r2SCAN run on BaSrAl4 (F-43m) finished: λe-ph = 0.552, electronic mean free path ℓ at room temperature = 5.753 nm
PBEsol run on TiNb2Pt (Ama2) finished: bulk modulus B0 = 210 GPa
PBEsol+SOC run on TaRhCo (P6_3/mmc), +3% biaxial strain in the (0001) plane, other dimensions held finished: D(E) averaged from about 0.2 eV below to about 0.2 eV above EF = 1.003 states/eV per atom
PET-OMat-S+D3(BJ) (machine-learned potential) run on AgAuSe (P2_1/m) (remark: doubtful: it relaxed to a cell whose proportions differ from the given one's by over 8%) finished: atomic volume = 23.2 Å³/atom
HSE06 run on molybdenum diselenide (P4_2/mnm) finished: D(E) averaged from about 0.2 eV below to about 0.2 eV above EF = 0.461 states/eV per atom
HSE06 run on In2Ga3As4Sb (R3m), +2% biaxial strain in the (0001) plane finished: atomic volume = 27.2 Å³/atom
GW (G₀W₀@PBEsol) run on InAlBP3 (Cm), on the lattice of InAlBAs3 finished: theoretical minimum direct energy gap = 1.501 eV
MEAM (force field) run on NiCo (Pm-3m) (remark: without LO-TO splitting) finished: highest-frequency Γ mode without LO–TO splitting = 301 cm^-1
r2SCAN run on Mo2GeSi3 (P4mm) finished: bulk resistivity at room temperature = 18.2 micro-ohm cm
vdW-DF-C09 run on rock-salt InP (Fm-3m) (remark: without LO-TO splitting) finished: highest-frequency Γ mode without LO–TO splitting = 172 cm^-1; vs experimental value: InP (zinc blende (B3), F-43m): highest zone-centre phonon = 306.9 cm⁻¹ (confocal micro-Raman)
HSE06 run on Mn3CdN (Pm-3m), on the lattice of Mn3ZnN finished: D(E) averaged from about 0.2 eV below to about 0.2 eV above EF = 0.282 states/eV per atom, spin polarization ratio near the Fermi energy = -27.97 %, largest atomic spin magnetic moment = 3.618 μB
HSE06 run on Cd2Sn2SSe3 (P3m1) (remark: without LO-TO splitting) finished: highest-frequency Γ mode without LO–TO splitting = 235 cm^-1